- NaCuAs in P6$_{3}$/mmc, no. 194: r²SCAN V/N 20.1 A^3/atom
- TiPt3Si3Ge in Pm, -1% uniaxial strain along [010]: GGA-PBE V/N 15.9 A^3/atom
- YAlSe$_{3}$ in P6$_{3}$/mmc, no. 194: PET-OMat-S+D3(BJ) (machine-learned potential) V/N 25.1 A^3/atom
- TiMo$_{2}$CN$_{2}$ in P$\bar{3}$m1, no. 164: PET-OMat-S (machine-learned potential) V/N 10.0 A^3/atom
- Pt3Fe in Cmmm, +1.5% biaxial strain in the (001) plane: MEAM (force field) V/N 14.5 A^3/atom [observed: unstrained Pt3Fe (Pm-3m): volume 14.42 Å³/atom (diffraction)]
- ZrPdGe$_{2}$ in Pmc2$_{1}$, no. 26: PET-OMat-S (machine-learned potential) V/N 18.1 A^3/atom
- Fe$_{4}$PtNi$_{5}$ in P2/m, no. 10, -1.5% equibiaxial strain in (100): EAM (force field) V/N 11.1 A^3/atom
- Ge7C in P3m1: GFN1-xTB (tight binding) V/N 21.5 A^3/atom
- ordered Sn$_{0.25}$Si$_{0.75}$ in R3m, no. 160: RPBE V/N 24.7 A^3/atom
- rocksalt PbSe, at 1 GPa: r²SCAN V/N 28.9 A^3/atom [observed: PbSe (Fm-3m) at ambient pressure: volume 28.45 Å³/atom (120 K, diffraction)]
- ordered Zr$_{1.5}$Ti$_{0.5}$N in Amm2, no. 38: LDA V/N 14.6 A^3/atom
- Al$_{6}$P$_{3}$AsSb$_{2}$ in Pm, no. 6: SevenNet-0 (machine-learned potential) V/N 23.8 A^3/atom